How well do first-principles methods describe K2U7O22 (Pbam)?

### Volume
| source | value | notes |
|---|---|---|
| r2SCAN meta-GGA | 16.03 Å³/atom | calculated |
| expt. | 15.79 Å³/atom | diffraction |